Calculated properties

We ran PBEsol on FePt2Ni (P4/mmm) (remark: not the ground state) and found that its net magnetic moment μ is 1.16 Bohr magnetons per atom.
When LaYAl2O6 (P4/mmm) is calculated with LAK, the E_f is -3.60 eV/atom.
We ran PBE+D3(BJ) on Sn2GePb (Pmm2) and found that its DOS near EF (about ±0.2 eV) is 0.137 states/eV per atom.
When Li2BiNbO6 (Amm2) (+3% uniaxial strain along [010], other dimensions held) is calculated with PBEsol, the E_strain is 3.681 meV per atom and the σ (uniaxial, tension positive) is 2.383 GPa.
Experimentally, unstrained W0.5Mo0.5S2 (alloy, 2H, P63/mmc) has a smallest direct gap of 1.94 eV (80 K, reflectance spectroscopy). We ran PBEsol+SOC on ordered W0.5Mo0.5S2 (P-6m2) ((0001) plane strained biaxially by +1.2%) and found that its calculated minimum direct band gap is 1.199 eV.
Experiment gives K2PtBr6 (Fm-3m) a volume of 30.80 Å³/atom (diffraction). We ran PBE on vacancy-ordered double perovskite K2PtBr6 and found that its average volume per atom is 32.8 Å³ per atom.
We ran PET-OMat-S (machine-learned potential) on CoAl3 (P4/mmm) (uniaxial strain ε = -1.2% along [100]) and found that its wavenumber of the lowest-lying optical phonon at the Brillouin zone centre (negative if imaginary) is 68.00 cm^-1.
When ordered Sn0.25Si0.75 (P3m1) (at a pressure of 1.5 GPa) is calculated with rev-vdW-DF2, the DOS near EF (about ±0.4 eV) is 0.160 states/eV per atom.
When NbW3CrN5 (P3m1) ((0001) plane strained biaxially by -1.5%) is calculated with PET-OMat-S (machine-learned potential), the average volume per atom is 10.0 Å³ per atom.
When YSc4GaN6 (Cm) is calculated with r2SCAN, the average electron effective mass is 0.30 mₑ.
When RuCuAl2 (P4/mmm) ((100) plane strained biaxially by -3%) is calculated with PBEsol (remark: without LO-TO splitting), the highest phonon wavenumber at q = 0 (without LO–TO splitting) is 455 cm^-1.
We ran r2SCAN on Mg5ZnSe6 (P4/mmm) and found that its average volume per atom is 20.2 Å³ per atom.